We ran r²SCAN+rVV10 on Cu3 Sb4 Y3 [I-43d] and found that its crystallographic density Dx is 7.26 g/cm^3, its formation energy with respect to competing phases is 1 meV/atom and its cohesion energy is 4.51 eV per atom.
When the (11-2) surface plane of K1 Nb1 Nd2 O6 [P21/c] is calculated with DFT-r2SCAN, the surface energy σ is 0.89 J/m².
We ran DFT-r2SCAN on the (001) surface plane of Ba1 Mn2 P2 [I4/mmm] (remark: may be polar) and found that its surface energy σ is 1.31 J/m².
We ran DFT-HSE06 on Cr7 Nd8 O24 Y1 [P-1] (remark: 4f levels left out) and found that its calculated band gap is 4.20 eV.
We ran r²SCAN+rVV10 on RbSH [P21/m] and found that its compression modulus is 15 GPa.
When I3 Rh1 [C2/m] is calculated with r²SCAN+D4, the atomic volume is 33.1 Å³ per atom.
We ran DFT-r2SCAN on the (110) surface plane of B1 C1 Fe2 Lu1 [Cmcm] and found that its surface energy σ is 2.51 J/m².
When YSc2S4 [Cmcm] is calculated with DFT-r2SCAN, the net spin moment is 0.00 μB per atom.
When As2 Ba1 Cu6 [P4/mmm] is calculated with DFT-r2SCAN, the crystallographic density Dx is 7.29 g/cm^3, the formation energy with respect to competing phases is 14 meV/atom, the cohesion energy is 3.79 eV per atom and the density of states at the Fermi energy is 0.33 per eV per atom.
When delafossite AuAlO2 [R-3m] is calculated with DFT-r2SCAN, the net spin moment is 0.00 μB per atom.
When Ca2 Li1 N2 Ni1 [Pmmm] is calculated with DFT-r2SCAN, the crystallographic density Dx is 3.18 g/cm^3, the formation energy with respect to competing phases is -11 meV/atom and the cohesion energy is 4.11 eV per atom.
When Sr4Ca11CuO16 [I4/mmm] is calculated with r²SCAN0 (remark: the magnetic order is undecided), the maximum on-site magnetic moment is 0.78 Bohr magnetons, the μ0M is 0.03 T and the ferromagnetic stabilization energy relative to the lowest competing magnetic order is 0.0 meV per magnetic atom.
When the (100) surface plane of Cd3 O8 V2 [P21] is calculated with DFT-r2SCAN, the surface energy σ is 0.76 J/m².
When CuAlTeS [I212121] is calculated with DFT-HSE06, the calculated band gap is 1.85 eV.
We ran DFT-HSE06 on Al8 Mg7 N8 O8 Sn1 [P1] and found that its calculated band gap is 3.59 eV.
We ran r²SCAN+rVV10 on the (2-1-12) surface of Zr6N [P-31m] and found that its surface energy σ is 2.13 J/m².
When As4 La3 Pd4 [Immm] (face: (0 0 1)) is calculated with DFT-r2SCAN, the surface energy of the most stable (001) termination is 0.47 J/m² and the work function Φ of the (001) surface (lowest-energy termination) is 4.09 eV.
We ran r²SCAN+rVV10 on the (001) surface plane of Ag2 Ca3 Cu1 [Pnma] and found that its work function φ is 3.06 eV.
When Ga3 Y2 Zn2 [Cmcm] is calculated with DFT-r2SCAN, the minimum anti-site pair energy is 0.25 eV.
When the (011) surface plane of C1 Ga1 Ti3 [Cmcm] is calculated with DFT-r2SCAN, the work function φ is 3.80 eV.
We ran DFT-r2SCAN on As27 Ga26 Zr1 [F-43m] and found that its modulus of elasticity in shear is 39 GPa and its Young modulus is 98 GPa.
We ran r²SCAN, against HSE06's band edges on V on Ga's site in Ga3AlP4 [I-42m] and found that its donor ionization energy ΔED from the conduction band edge is 2.14 eV, its acceptor ionization energy is 1.83 eV and its deepest defect level measured from the nearest band edge is 0.45 eV.
Experiment gives Ni1 O6 Sr2 W1 (I4/m) a volume of 12.22 Å³/atom (diffraction). We ran r²SCAN+U on Ni1 O6 Sr2 W1 [I4/m] and found that its atomic volume is 12.3 Å³ per atom.
When In1 La1 Ni1 Rh1 [Pmma] is calculated with DFT-r2SCAN, the net spin moment is 0.00 μB per atom.
We ran DFT-r2SCAN on the (130) surface of Ti8O9 [C2/m] and found that its surface energy σ is 1.49 J/m².
When Gd1 Rh1 Te1 [F-43m] is calculated with r²SCAN+rVV10, the heat of formation is -1.21 eV per atom.
When H at an interstitial site in Br1 Ce1 N1 [P4/nmm] is calculated with the study of a defect in HSE06 (with r²SCAN's lattice and size correction), the depth of the defect donor level from the conduction band edge (HSE06 hybrid functional) is 1.20 eV, the HSE06-calculated depth ΔE of the deepest defect level from the closer of Ec and Ev is 1.20 eV and the HSE06 formation energy of H_i⁺ at the VBM (H2 gas reference) is -0.78 eV.
We ran r²SCANh on As4 Cd7 Cr1 P12 Si8 [P1] and found that its heat of formation is -0.27 eV per atom.
When Al12 C11 Si1 Ta36 [P2/m] (NM calculation) is calculated with DFT-r2SCAN, the atomic volume is 15.0 Å³ per atom.
When Ho6Ga2Al [Immm] is calculated with DFT-r2SCAN, the compression modulus is 59 GPa.
We ran r²SCAN+rVV10 on Cl6 K4 Sn1 [R-3c] and found that its heat of formation is -1.99 eV per atom.
We ran G0W0 from r²SCAN (with r²SCAN's spin-orbit coupling added) on Ru2Ge3 [P-4c2] and found that its calculated minimum direct band gap (G0W0+SOC) is 0.80 eV and its calculated G₀W₀+SOC gap difference Eg(direct) − Eg(fundamental) is 0.00 eV.